| Crystal | Space group | Case | Theory | Remark | Result | measured |
|---|---|---|---|---|---|---|
| tetragonal La$_{2}$Ir$_{3}$CuGa$_{4}$ | P$\bar{4}$m2, tetragonal | -2% biaxial strain in the (110) plane | GGA-PBEsol | - | N(E) within ~0.2 eV of E$_{F}$ 0.719 states/eV per atom; half-trace of the in-plane stress tensor (compression negative) -0.920 GPa | - |
| tetragonal MnIrCoAl | P4/nmm, tetragonal | +2.4% uniaxial strain along [001], other dimensions held | MS-B86bl | - | N(E) within ~0.2 eV of E$_{F}$ 0.628 states/eV per atom; degree of spin polarisation around E$_{F}$ 66.91 %; maximum atom-resolved spin moment 3.225 μ_B | - |
| monoclinic K$_{2}$H$_{2}$Te | C2/c, monoclinic | - | r²SCAN | - | bulk modulus B$_{0}$ 14 GPa | - |
| PdTa2O6 | Cmmm | - | DFT-LDA | - | N(E) within ~0.4 eV of E$_{F}$ 0.401 states/eV per atom | - |
| monoclinic C$_{24}$H$_{16}$ | P2$_{1}$, monoclinic | at 2 GPa | rVV10 | without LO-TO splitting | ω$_{max}$(Γ) 3152 cm-1 | - |
| rhombohedral Zn$_{4}$SSe$_{2}$Te | R3m, rhombohedral | - | PET-MAD-S 1.6 (machine-learned potential) | - | cell volume per atom 23 Å³ per atom | - |
| monoclinic K$_{4}$NiPdS$_{4}$ | C2/m, monoclinic | -3.6% biaxial strain in the (001) plane | GGA-PBEsol | - | calculated E$_{gap}$ 0.7 eV | - |
| triclinic Ga$_{2}$SbAs | P1, triclinic | Cm order with 58% unlike pairs | PET-OMat-S (machine-learned potential) | - | cell volume per atom 27 Å³ per atom | - |
| tetragonal Au$_{4}$MnTe$_{4}$ | I$\bar{4}$2m, tetragonal | - | GGA-PBEsol | - | elastic stiffness coefficient c$_{13}$ 57.09 GPa; elastic stiffness coefficient c$_{33}$ 95.74 GPa; elastic stiffness coefficient c$_{44}$ 1.72 GPa; maximum atom-resolved spin moment 4.009 μ_B; Poisson's ratio (Hill) 0.451 | - |
| Rb3KZn2Pb2 | Pm | - | r²SCAN | - | m$_{e}$* 0.31 m0 | - |
| Mg2TeO5 | Cmcm | - | HSE06+BSE | - | E$_{B}$ of the lowest-lying direct exciton 1.018 eV; optical reflectance for 589 nm light 8.675 %; n at 589 nm 1.835 | - |
| orthorhombic V$_{4}$O$_{9}$ | Pnma, orthorhombic | - | HISS | doubtful | calculated E$_{gap}$ 1.9 eV | - |
| rhombohedral CaAgCl$_{6}$ | R$\bar{3}$m, rhombohedral | - | r²SCAN | - | N(E) within ~0.2 eV of E$_{F}$ 0.259 states/eV per atom | - |
| Zr2RuGe2 | P4/mbm | - | HSE | - | cell volume per atom 17 Å³ per atom | - |
| orthorhombic Zr$_{4}$As$_{3}$O | Cmmm, orthorhombic | - | r²SCAN | - | cell volume per atom 18 Å³ per atom | - |
| monoclinic C$_{18}$H$_{16}$O$_{4}$S$_{2}$ | P2$_{1}$/c, monoclinic | - | r²SCAN+D3(BJ) | doubtful | hole effective mass m$_{h}$* harmonically averaged over directions 4.389 m0 | - |
| hexagonal Cu$_{3}$Sn | P6$_{3}$/mmc, hexagonal | - | DFT-LDA | doubtful | N(E) within ~0.2 eV of E$_{F}$ 0.278 states/eV per atom | - |
| tetragonal Ag$_{9}$Cu | P4/m, tetragonal | +3% biaxial strain in the (100) plane | r²SCAN | - | lattice parameter c 4.164 Å; mass density 10.11 g/cm³; average nearest-neighbor distance 2.798 Å; distance from silver to the closest atom in its first coordination shell 2.773 Å; maximum first-shell bond length around silver 3.011 Å; ε$_{⊥}$ (normal to the (100) plane) -4.417 % | - |
| CdI3 | C2 | - | GGA-PBEsol | doubtful | m$_{e}$* 0.68 m0 | - |
| Hg2SnS2Te | I4/mmm | - | RPA@r²SCAN | - | ΔH$_{f}$ -0.1 eV per atom | - |
| monoclinic HfTaTeSSe$_{2}$ | Pm, monoclinic | - | r²SCAN+rVV10 | - | cell volume per atom 24 Å³ per atom | - |
| Pb3SnO | Pm-3m | - | LAK | - | ΔH$_{f}$ -0.3 eV per atom | - |
| triclinic Pt$_{2}$NiPdS$_{8}$ | P$\bar{1}$, triclinic | - | SG4 | - | N(E) within ~0.4 eV of E$_{F}$ 0.292 states/eV per atom | - |
| trigonal NbCr$_{3}$Al$_{2}$C$_{2}$ | P3m1, trigonal | -2% biaxial strain in the (0001) plane | HISS | doubtful: the average over energy may be far from the value at the Fermi level itself, and can even change the other way | N(E) within ~0.2 eV of E$_{F}$ 0.252 states/eV per atom | - |
| rhombohedral In$_{6}$WO$_{12}$ | R$\bar{3}$, rhombohedral | +1.2% uniaxial strain along [0001] | PET-OMAD-S (machine-learned potential) | - | cell volume per atom 12 Å³ per atom | unstrained In6WO12 (R-3): volume = 12.19 Å³/atom (diffraction) |
| tetragonal NbCo$_{3}$Al$_{2}$ | P4/mmm, tetragonal | - | r²SCAN | - | ΔH$_{f}$ -0.4 eV per atom | - |
| tetragonal Ba$_{2}$Ca$_{4}$TiO$_{8}$ | I4/mmm, tetragonal | on the lattice of Ba2Sr4TiO8 | HSE | - | calculated direct gap E$_{g}$,dir 3.998 eV; median optical transition energy 8.847 eV | - |
| Sr2NiO3Br | P4/nmm | - | r²SCAN | - | mass density 5.158 g/cm³; average nearest-neighbor distance 2.251 Å; lattice parameter a 3.834 Å; lattice parameter c 15.85 Å; average distance from the Br site to its 18 nearest neighbors 3.700 Å | - |
| La4PtSeS2 | Imma | Imma order with 62% unlike pairs | HSE | - | calculated E$_{gap}$ 0.0 eV | - |
| Ti3HfC4 | Cmmm | - | HSE | - | N(E) within ~0.2 eV of E$_{F}$ 0.095 states/eV per atom | - |
| tetragonal CoAg | P4/nmm, tetragonal | - | MACE-MPA-0 (machine-learned potential) | without LO-TO splitting | ω$_{max}$(Γ) 216 cm-1 | - |
| monoclinic CoCr$_{2}$Se$_{4}$ | C2/m, monoclinic | -1.5% biaxial strain in the (001) plane | DFT-LDA | - | total magnetic moment per atom 0.6 Bohr magnetons per atom | - |